At the PBE level, trigonal ordered CuIn0.5Ga0.5O2 in No. 164 (superlattice with 1/1 periodicity) shows a crystal density of 6.064 g/cm^3, a nearest-neighbor distance averaged over all atoms of 1.927 angstrom, a unit-cell parameter a of 3.190 angstrom, a c-axis lattice parameter of 11.68 angstrom, an average distance d_avg from In to the 6 nearest atoms of 2.172 angstrom and an average distance d_avg from Ga to the 6 nearest atoms of 2.078 angstrom.
At the LDA level, In4Ga2Sb3As3 in P-4m2 (1 + 1 superlattice) shows a ΔHf of -0.15 eV atom⁻¹.
At the SevenNet-0 (machine-learned potential) level, orthorhombic ordered Ga0.5Al0.25In0.25Sb in No. 25 (superlattice with 3/3 periodicity) shows a cell volume per atom of 31.7 Å^3/atom.
According to MACE-MPA-0+D3(BJ) (machine-learned potential), Li2SrTaNbO7 in I4mm (1 + 1 superlattice) has a cell volume per atom of 12.1 Å^3/atom.
At the PBEsol level, Pb in Fm-3m shows a free-carrier plasma energy averaged over all directions of 9.376 eV and an orientationally averaged ρλ figure of merit of 8.206 10⁻¹⁶ Ω m². Measurements on it find a plasma energy of 7.36 eV (Drude fit by eye to infrared optical constants).
According to PBE+D3(BJ), an isolated sheet of HfSe2 has a unit-cell parameter a of 3.733 angstrom, a nearest-neighbor distance averaged over all atoms of 2.675 angstrom and a thickness d from the bottommost to the topmost atom of 3.170 angstrom.
At the LDA level, a sheet of GaS (two layers, turned 180°, S over Ga) shows a theoretical Eg (direct) of 2.086 eV.
At the r²SCAN+rVV10 level, an isolated sheet of MoTe2 (bilayer, parallel stacking, Te over Te) shows a unit-cell parameter a of 3.542 angstrom, a nearest-neighbor distance averaged over all atoms of 2.723 angstrom, a thickness d from the bottommost to the topmost atom of 11.46 angstrom and a centre-to-centre interlayer spacing of 7.864 angstrom.
According to PBE+D4, an isolated sheet of InSe (bilayer, one layer rotated by 180°, Se at the hollow site) has a theoretical Eg (direct) of 1.042 eV.
At the PBE level, HfTiSiGe in Pm shows a ΔHf of -0.70 eV atom⁻¹.
According to PBE, tetragonal As2BiGa3 in No. 119 has a cell volume per atom of 26.8 Å^3/atom.
According to LDA, orthorhombic P2ReW in No. 25 has a mean density of states in a window of roughly ±0.4 eV centred on EF of 0.463 states/eV per atom.
At the HSE06@PBE level, InGa2AlAs4 in Pm shows a theoretical bandgap energy of 0.94 eV.
At the PBE level, BaSrCl4 in Pmmn (2 + 2 superlattice) shows an average distance d_avg from Ba to the 8 nearest atoms of 3.173 angstrom.
At the PBEsol level, hexagonal ordered MnSb0.5As0.5 in No. 187 (superlattice with 1/1 periodicity) shows a crystal density of 7.549 g/cm^3, a nearest-neighbor distance averaged over all atoms of 2.538 angstrom, a unit-cell parameter a of 3.735 angstrom, a c-axis lattice parameter of 5.581 angstrom, an average distance d_avg from Sb to the 6 nearest atoms of 2.636 angstrom and an average distance d_avg from As to the 6 nearest atoms of 2.505 angstrom.
At the PET-MAD-S 1.6 (machine-learned potential) level, monoclinic CMoNTa2W in No. 6 (superlattice with 1/1 periodicity) shows a cell volume per atom of 12.9 Å^3/atom.